Simulation summary

| compound | symmetry | case | theory | remark | result | expt. |
|---|---|---|---|---|---|---|
| Cs4RhO4 | #12 | - | DFT-r2SCAN | - | maximum atom-resolved spin moment 1.630 Bohr magnetons; 50th-percentile optical transition energy 6.058 eV | - |
| MgAuP | #156 | (11-20) surface plane, thickness t = 10.3 Å | HISS+SOC | doubtful: this k-mesh is coarse for a metal | VBM depth below vacuum 5.26 eV | - |
| Mg2PtPd3 | #65 | (100) surface plane, thickness t = 6.0 Å | DFT-PBEsol | - | vacuum work function 4.63 eV | - |
| Ta2AlC | R3m | (11-20) surface, 4.6 Å film | r2SCAN+D3(BJ)-ATM+SOC | doubtful: it includes the strain energy of another functional's geometry | γ_surf 3.08 J/m2 | - |
| 1T-TaS2 | P-3m1 | Ni substituting for Ta, 1 in 9 | DFT-PBEsol | - | near-Fermi-level density of states (DOS, window half-width ≈ 0.4 eV) 0.533 states/eV per atom; total spin moment ms of the cell 0.000 Bohr magnetons; maximum atom-resolved spin moment 0.000 Bohr magnetons | - |
| ScAlTa2O8 | #10 | - | HISS | - | computed largest Eg near the Fermi energy 4.660 eV; computed highest occupied to lowest unoccupied eigenvalue gap 4.660 eV | - |
| Sn6Ge5Si | #156 | Al(Ge) (site 2 of 5), 1 in every 15 substituted | optB86b-vdW | - | near-Fermi-level density of states (DOS, window half-width ≈ 0.4 eV) 0.141 states/eV per atom | - |
| Fr3OI | #194 | - | DFT-PBEsol | - | average electron effective mass 0.24 m0 | - |
| BaZnIn6 | #123 | V(In)× (next to 5 In), 32-atom cell, μi = μi(pure element) | DFT-r2SCAN | - | formation energy E_f 0.42 eV | - |
| thortveitite-type In2Ge2O7 | C2/m | As substituting for In, 1 in 6 | evGW0@PBEsol | - | computed largest Eg near the Fermi energy 3.695 eV; computed highest occupied to lowest unoccupied eigenvalue gap 3.695 eV | undoped In2Ge2O7 (C2/m): band gap 4.43 eV |
| LaPbO2Cl | #11 | - | DFT-HSE06 | - | volume per atom 22.9 Å³/atom | - |
| Sr4S3 | #166 | (10-11) surface plane, thickness t = 3.6 Å | DFT-r2SCAN | - | vacuum work function 2.67 eV | - |
| Nb4NiPdS8 | #2 | - | DFT-r2SCAN | - | volume per atom 17.1 Å³/atom | - |
| KHO | #14 | - | DFT-HSE06 | doubtful: the cells may differ in a second way, such as a distortion that only some of them made, so their differences needn't come from the stated change | unit-cell edge length a 5.858 Å; cell length c 7.965 Å | a = 5.947 Å (77 K, neutron powder diffraction, on the paper's own axes) |
| Al2CO | #122 | (110) surface plane, thickness t = 6.2 Å | LAK | doubtful: it includes the strain energy of another functional's geometry | γ_surf 1.76 J/m2 | - |
| NbCo3 | - | (0001) slab, t ≈ 14 Å, outermost Co atoms replaced with Ir | DFT-PBEsol | - | near-Fermi-level density of states (DOS, window half-width ≈ 0.2 eV) 1.012 states/eV per atom | - |
| ZnMoO4 | #15 | freestanding sheet, number of layers: 2 | DFT-HSE06 | - | computed electronic band gap 4.22 eV | bulk ZnMoO4 (wolframite, P2/c): band gap 3.22 eV |
| Ti2GaN | #194 | Nb(Ga), 1 in every 8 substituted | DFT-PBEsol | - | near-Fermi-level density of states (DOS, window half-width ≈ 0.4 eV) 0.502 states/eV per atom | - |
| Hf2Nb2TiC5 | R3m | neutral Nb vacancy (site 1 of 2), 40-atom cell, from the pure elements | r2SCAN+SOC | doubtful: it includes the strain energy of another functional's geometry | formation energy E_f 7.14 eV | - |
| Ga2SiS | I-42d | - | HISS | - | computed minimum direct band gap 2.586 eV | - |
| La6In2CO | #225 | Si(C), 1 in every 4 substituted | DFT-PBEsol | doubtful | substitution energy E_sub 1.18 eV | - |
| MnGeO3 | #15 | (001) surface plane, thickness t = 5.2 Å | DFT-HSE06 | not the ground state | γ_surf 0.85 J/m2 | - |
| cinnabar-type HgO | - | Ir(Hg), 1 in every 12 substituted | rVV10 | doubtful: the moment doesn't fit the electron count, so bands are partly filled on this k-mesh | total spin moment ms of the cell 1.227 Bohr magnetons; maximum atom-resolved spin moment 0.683 Bohr magnetons | - |
| Pt5Zn4Ga | #123 | (101) surface plane, thickness t = 11.2 Å | vdW-DF2 | - | near-Fermi-level density of states (DOS, window half-width ≈ 0.2 eV) 0.313 states/eV per atom | - |
| MgPtPdAg | #47 | Ag(Pt)×, 32-atom supercell | DFT-r2SCAN | - | near-Fermi-level density of states (DOS, window half-width ≈ 0.4 eV) 0.328 states/eV per atom | - |
| BaAl2S4 | #97 | (100) surface plane, thickness t = 3.8 Å | DFT-HSE06 | - | mean nearest-neighbour distance 2.394 Å; film thickness (nucleus to nucleus) 2.209 Å; smallest interatomic separation 2.262 Å | - |
| Fe4PtNi3 | #123 | V(Ni)× (site 2 of 3), 32-atom supercell | DFT-PBEsol | - | near-Fermi-level density of states (DOS, window half-width ≈ 0.4 eV) 0.852 states/eV per atom; spin polarization near EF -29.69 %; total spin moment ms of the cell 51.73 Bohr magnetons; maximum atom-resolved spin moment 2.735 Bohr magnetons | - |
| RuCoGa2 | #225 | (110) surface plane, thickness t = 4.1 Å | PBEsol+DMFT | - | highest long-lived on-site d-electron moment in the paramagnetic (PM) phase 1.348 Bohr magnetons; maximum equal-time d-shell moment 1.727 Bohr magnetons; m*/m_band 3.747 | - |
| Sr2FeMoO6 | I4/m | (100) surface, 8.3 Å film | DFT (LDA) | doubtful | computed electronic band gap 0.00 eV | bulk Sr2FeMoO6 (tetragonal double perovskite, I4/m): band gap 0 eV (metallic, no gap) |
| LaAgPb | - | (11-20) slab, t ≈ 7 Å, outermost Ag atoms replaced with Mg | DFT-HSE06 | doubtful: this k-mesh is coarse for a metal | vacuum work function 3.57 eV | - |
| LaNi2In | Pmma | Mg substituting for In, 1 in 8 | DFT-r2SCAN | - | near-Fermi-level density of states (DOS, window half-width ≈ 0.4 eV) 0.654 states/eV per atom | - |
| La2YLuO6 | P21/c | Hf substituting for Lu, 1 in 4 | DFT-HSE06 | - | substitution energy E_sub 2.20 eV | - |